Simulation summary

## Co6MgSi4Ge2 (P3m1), +1% biaxial strain in the (0001) plane
DFT (PBEsol) results
volume: 12.1 Å³ per atom

## ordered Hf0.5Ti0.5SSe, freestanding sheet, +1% uniaxial strain along a shortest lattice vector
DFT (r2SCAN) results
theoretical band gap: 0.45 eV

## Al8Fe4Y (I4/mmm)
DFT (PBE) results
magnetic moment: 0.44 μB per atom

## SnCu2MgTe4 (I-4), -0.5% uniaxial strain along [001]
MACE-MPA-0+D3(BJ) (machine-learned potential) results
volume: 29.4 Å³ per atom

## ordered Sc0.5Al0.5N (P4/mmm)
GW (G0W0 from PBE) results
theoretical smallest direct gap: 1.817 eV

## epsilon-InAu3, +0.8% uniaxial strain along [100]
DFT (PBEsol) results
density of states within about 0.2 eV of the Fermi level: 0.315 states/eV per atom
energy relative to the unstrained cell: 0.204 meV/atom
uniaxial stress, positive in tension: 0.423 GPa

## V5Si3 (P63/mcm)
DFT (PBEsol) results
lattice constant a: 7.054 Å
lattice constant c: 4.779 Å
density: 5.466 g/cm³
mean distance to the nearest neighbour: 2.427 Å
observed: a = 7.135, c = 4.842 Å (D8_8), density = 5.27 g/cm³ (hexagonal, Mn5Si3 type, phase marked (C) in the table)

## Bi2MnSe4, freestanding sheet
DFT (r2SCAN) results
remark: without LO-TO splitting
highest zone-center phonon: 192 cm⁻¹

## PtPd2Fe (Pmmm), on the lattice of FeCo2Pt
DFT (PBE) results
magnetic moment: 0.86 μB per atom

## PbGePAs (R3m)
rev-vdW-DF2 results
remark: doubtful: the gap is so narrow that the bands may be inverted
electron effective mass: 0.06 electron masses

## LiO4I, freestanding sheet
DFT (LDA) results
electron affinity: 6.52 eV

## NiPd2PtSi4 (Pm), -0.8% biaxial strain in the (001) plane
PET-OMat-S (machine-learned potential) results
volume: 14.3 Å³ per atom

## alpha-Fe
DFT (PBEsol) results
magnetic moment: 2.18 μB per atom
observed: saturation moment per atom = 2.216 μB (near 0 K)

## YLuSi2O7 (C2)
DFT (PBE) results
remark: doubtful: it includes the strain energy of another functional's geometry
formation energy: -3.25 eV per atom

## AgAlMo2O8 (P2)
MACE-MPA-0 (machine-learned potential) results
volume: 11.7 Å³ per atom

## FeRuBi2O6 (R3)
DFT (PBEsol) results
remark: doubtful
spin polarisation near the Fermi level: 21.83 %

## ordered GaSe0.75S0.25, freestanding sheet, +0.5% biaxial strain in its plane
DFT (PBEsol) results
ionization energy: 5.94 eV

## Co6HfGe6 (P6/mmm), -1.2% biaxial strain in the (0001) plane
PET-OMat-S (machine-learned potential) results
energy relative to the unstrained cell: 4.256 meV/atom
mean in-plane stress, positive in tension: -4.449 GPa

## SnPbO2 (P4mm)
r2SCAN+rVV10 results
formation energy: -1.37 eV per atom

## Al3As2Sb (P3m1), -4.5% biaxial strain in the (11-20) plane
PBE+D3 results
energy relative to the unstrained cell: 42.84 meV/atom
mean in-plane stress, positive in tension: -6.098 GPa

## B1 MgTe
DFT (PBEsol) results
volume: 25.8 Å³ per atom
observed: MgTe (P63mc): volume = 33.00 Å³/atom (diffraction)

## PdPtSi2 (Pmc21), +3.6% biaxial strain in the (010) plane
DFT (r2SCAN) results
density of states within about 0.2 eV of the Fermi level: 0.237 states/eV per atom
mean in-plane stress, positive in tension: 7.909 GPa

## Pt4Se5Te3 (P3m1)
PBE+D3(BJ) results
volume: 21.3 Å³ per atom

## ordered Sn0.5Ge0.5Se2 (Cmmm)
DFT (PBE) results
volume: 26.6 Å³ per atom

## Ti3WSi4 (Pmm2), -1.5% uniaxial strain along [001], other dimensions held
DFT (r2SCAN) results
mean distance to the nearest neighbour: 2.610 Å
shortest distance from Si to its first shell of neighbours: 2.589 Å
longest distance from Si to its first shell of neighbours: 3.003 Å

## NiO (P42/mmc)
SevenNet-0 (machine-learned potential) results
volume: 11.6 Å³ per atom
observed: NiO (Fm-3m): volume = 9.12 Å³/atom (diffraction)

## Ni2Pt3Fe (P2/m)
DFT (r2SCAN) results
remark: doubtful: it includes the strain energy of another functional's geometry
formation energy: -0.21 eV per atom

## demicheleite-(Cl) (BiSCl), -0.5% biaxial strain in the (001) plane
DFT (r2SCAN) results
hole mass (harmonic mean over directions): 0.794 m_e

## δ-Pd2Al3 (P-3m1)
DFT (PBEsol) results
density of states within about 0.2 eV of the Fermi level: 0.236 states/eV per atom

## spinel Al2HgS4
DFT (PBE) results
volume: 20.1 Å³ per atom
observed: Al2HgS4 (I-4): volume = 22.07 Å³/atom (diffraction)

## B20 OsSi
DFT (PBEsol) results
bulk modulus: 234 GPa

## MnSbS3 (C2/m)
rev-vdW-DF2 results
magnetic moment: 0.00 μB per atom